Simulation summary

When tetragonal Ag2Rh5 intermetallic (I4/mmm, tetragonal) is calculated with DFT-PBEsol, the mean atomic volume is 14.4 Å^3/atom. Experiment gives unstrained Cu2HgGeS4 (I-42m) a volume of 19.84 Å³/atom (diffraction). We ran DFT-r2SCAN on wurtzite-stannite Cu2HgGeS4 (+0.75% equibiaxial strain in (010)) and found that its mean atomic volume is 20.1 Å^3/atom. We ran DFT-PBEsol on orthorhombic scandium selenide Sc4Se (Cmce, orthorhombic) and found that its DOS near EF (about ±0.2 eV) is 1.433 states/eV per atom. When SrGeBr6 (R-3m) is calculated with PET-MAD-S 1.6 (machine-learned potential) (remark: without LO-TO splitting), the highest Γ-point phonon frequency is 223 cm-1.